{"compound": "Ta₄TiCN₄", "space_group": "P3m1", "method": "LDA", "remark": "doubtful: it includes the strain energy of another functional's geometry", "ΔE_f [eV atom⁻¹]": -1.33}
{"compound": "Ba₂Mg₃Al intermetallic", "space_group": "R-3m", "method": "SevenNet-0 (machine-learned potential)", "elastic stiffness c44 [GPa]": 13.04, "isotropic Poisson ratio (VRH)": 0.290, "polycrystalline P-wave velocity [km s⁻¹]": 3.540, "polycrystalline transverse sound velocity [km s⁻¹]": 1.926, "elastic Debye temperature θ_D [K]": 203.4}
{"compound": "Ti3N4", "space_group": "I-43d", "system": "on the lattice of Zr3N4", "method": "evGW0@r²SCAN", "calculated E_g^dir [eV]": 1.104}
{"compound": "In₆P₅As", "space_group": "C222", "method": "r2SCAN", "atomic volume [A^3/atom]": 26.2}
{"compound": "Cu3In", "space_group": "I4/mmm", "system": "on the lattice of Cu3Al", "method": "PBEsol", "remark": "without LO-TO splitting", "highest Γ-point phonon frequency [cm-1]": 278}
{"compound": "ordered CdS₀.₂Te₀.₈", "space_group": "Imm2", "method": "HSE06", "atomic volume [A^3/atom]": 33.1}
{"compound": "CaAl2Te4", "space_group": "Cccm", "method": "PBEsol", "ε(0)": 14.1}
{"compound": "SrAgSi (strontium silver silicide)", "space_group": "I-4m2", "method": "r2SCAN", "atomic volume [A^3/atom]": 25.1}
{"compound": "MgPb₇SSe₇", "space_group": "P3m1", "method": "PET-MAD-S 1.6 (machine-learned potential)", "remark": "doubtful: the cells may differ in a second way, such as a distortion that only some of them made, so their differences needn't come from the stated change; without LO-TO splitting", "highest Γ-point phonon frequency [cm-1]": 256}
{"compound": "ordered AlTe₀.₅S₀.₅", "space_group": "R3m", "method": "LDA", "lowest ω_opt(Γ) (< 0 if imaginary) [cm-1]": 109.0}
{"compound": "Au₃InSnBi intermetallic", "space_group": "R3", "method": "optB88-vdW", "remark": "doubtful: it includes the strain energy of another functional's geometry", "ΔE_f [eV atom⁻¹]": -0.07}
{"compound": "HgGeF₆", "space_group": "R-3m", "system": "on the lattice of HgHfF6", "method": "PBEsol", "lowest ω_opt(Γ) (< 0 if imaginary) [cm-1]": 39.93, "average high-frequency dielectric constant": 2.455, "long-wavelength refractive index n_∞ averaged over polarisation directions": 1.567}
{"compound": "plattnerite (PbO₂)", "system": "-1.5% uniaxial strain along [100]", "method": "MACE-MPA-0 (machine-learned potential)", "remark": "without LO-TO splitting", "highest Γ-point phonon frequency [cm-1]": 601, "expt.": "unstrained PbO2 (P42/mnm): highest zone-centre phonon = 653 cm⁻¹ (Raman)"}
{"compound": "Zr2Se", "space_group": "P63/mmc", "system": "+1% biaxial strain in the (11-20) plane", "method": "GFN1-xTB (tight binding)", "remark": "doubtful: it relaxed to a cell whose proportions differ from the given one's by over 8%", "atomic volume [A^3/atom]": 27.2, "expt.": "unstrained Zr2Se (Pnnm): volume = 19.98 Å³/atom (diffraction)"}
{"compound": "Ir₂ZnAl intermetallic", "space_group": "P4/mmm", "method": "r2SCAN", "lattice constant a [Å]": 2.989, "lattice parameter c [Å]": 6.014, "mass per unit volume [g/cc]": 14.73, "mean distance to the closest neighbouring atom [Å]": 2.585}
{"compound": "elpasolite Cs₂NaYF₆", "method": "r2SCAN", "mean phonon thermal conductivity κ_ph at a temperature of 300 K [W m⁻¹ K⁻¹]": 1.100, "κ_l,avg (300 K, no isotope scattering) [W m⁻¹ K⁻¹]": 1.100}
{"compound": "TiNbVW intermetallic", "space_group": "F-43m", "system": "-1.5% biaxial strain in the (001) plane", "method": "r2SCAN", "mass per unit volume [g/cc]": 9.939, "mean distance to the closest neighbouring atom [Å]": 2.732, "min. V–1NN distance [Å]": 2.732, "longest V bond length in the first coordination shell [Å]": 2.732, "perpendicular strain ε_⊥ along the (001) normal [%]": 1.742}
{"compound": "HfTi₂Cu₃ intermetallic", "space_group": "P-3m1", "system": "on the lattice of HfTi2Zn3", "method": "r²SCAN+D3(BJ)", "net magnetic moment μ [μB/atom]": 0.48}
{"compound": "Ti₃PtN (titanium platinum nitride)", "space_group": "Pmmm", "method": "r²SCAN+SOC", "ΔE_f [eV atom⁻¹]": -1.20}
{"compound": "IrAl₂ intermetallic", "space_group": "Immm", "system": "on the lattice of NiAl2", "method": "LDA", "calculated VBM–CBM gap [eV]": 0.00}
{"compound": "ZnSnO₂ (zinc tin oxide)", "space_group": "I4mm", "method": "r2SCAN", "ε(0)": 10.2}
{"compound": "Y₂Mn₂Ga intermetallic", "space_group": "Cmmm", "method": "r²SCAN+rVV10", "ΔE_f [eV atom⁻¹]": 0.02}
{"compound": "AgLaPt intermetallic", "space_group": "P4/nmm", "method": "MACE-MPA-0 (machine-learned potential)", "Voigt–Reuss–Hill shear modulus [GPa]": 28.12, "Young's modulus (Voigt–Reuss–Hill average) [GPa]": 75.21, "elastic stiffness c11 [GPa]": 112.3, "elastic stiffness c12 [GPa]": 71.81, "elastic stiffness c13 [GPa]": 58.37, "elastic stiffness c33 [GPa]": 98.02}
{"compound": "ordered BeZn₀.₅Cd₀.₅Se₂", "space_group": "I-4", "method": "HSE06", "calculated E_g^dir [eV]": 3.179}
{"compound": "SbSe₅", "space_group": "P2/m", "method": "PBEsol", "ΔE_f [eV atom⁻¹]": -0.05}
{"compound": "Ta₂Ni intermetallic", "space_group": "I4/mmm", "method": "PBEsol", "atomic volume [A^3/atom]": 15.2, "expt.": "Ta2Ni (I4/mcm): volume = 15.55 Å³/atom (diffraction)"}
{"compound": "Ba3Sr4O7", "space_group": "Immm", "system": "-2.4% uniaxial strain along [001]", "method": "PBEsol", "lowest ω_opt(Γ) (< 0 if imaginary) [cm-1]": 35.90, "average high-frequency dielectric constant": 4.086, "long-wavelength refractive index n_∞ averaged over polarisation directions": 2.021}
{"compound": "ZnAgAsO₄", "space_group": "Cmcm", "method": "r2SCAN", "average electron effective mass [m0]": 0.29}
{"compound": "Cs₂AuF (cesium gold fluoride)", "space_group": "Cmcm", "method": "r2SCAN", "average electron effective mass [m0]": 0.66}
{"compound": "CdTe (cadmium telluride)", "system": "+3% shear strain between [001] and [110]", "method": "r2SCAN", "remark": "without LO-TO splitting", "highest Γ-point phonon frequency [cm-1]": 137, "expt.": "unstrained CdTe (F-43m): highest zone-centre phonon = 141 cm⁻¹ (Raman scattering)"}
{"compound": "In₂GaN₃ (indium gallium nitride)", "space_group": "P-3m1", "system": "+1.5% uniaxial strain along [0001], other dimensions held", "method": "HSE06", "calculated VBM–CBM gap [eV]": 1.35}
{"compound": "VCoGe (vanadium cobalt germanide)", "space_group": "P6₃/mmc", "system": "-0.8% biaxial strain in the (0001) plane", "method": "HSE06", "energy relative to the unstrained structure [meV/atom]": 2.182, "average in-plane stress (tensile positive) [GPa]": -3.649}